Simulation summary

Calculations on HfSnGeSiO8 in Imm2 with HSE yield a calculated band gap of 3.82 eV.
Calculations on VRuNb2O8 in Immm with r²SCAN (remark: doubtful: it includes the strain energy of another functional's geometry) yield an energy of mixing from RuNbO4 and VNbO4 in the Cmmm structure of -4.703 meV/atom.
With PET-MAD-S 1.6 (machine-learned potential), we obtain for FeB-type PtY in Pnma, no. 62 a volume of 22.0 Å³/atom.
With GGA-PBE, we obtain for Sn incorporated on the Si sublattice in AlNaSi in Cmme, no. 67 (-1% (110) epitaxial strain, dopant fraction 1/8) a substitution energy of 0.13 eV.
Calculations on the (010) surface of fergusonite YNbO4 in C2/c (10.9 Å film) with GGA-PBEsol yield an ionization energy of 7.11 eV.
With SevenNet-0+D3(BJ) (machine-learned potential), we obtain for stishovite (SiO2) in P42/mnm a volume of 7.9 Å³/atom. When it is measured, the volume is 7.75 Å³/atom (diffraction).
With HSE, we obtain for the (010) surface of Al₂In₂N₃P in Cm, no. 8 (3.5 Å thick layer) a calculated smallest direct gap of 3.220 eV.
Calculations on the (112̄0) surface of manganese bismuth (MnBi) in P6₃/mmc, no. 194 (8.4 Å thick layer) with WC yield a surface energy of 0.98 J/m2.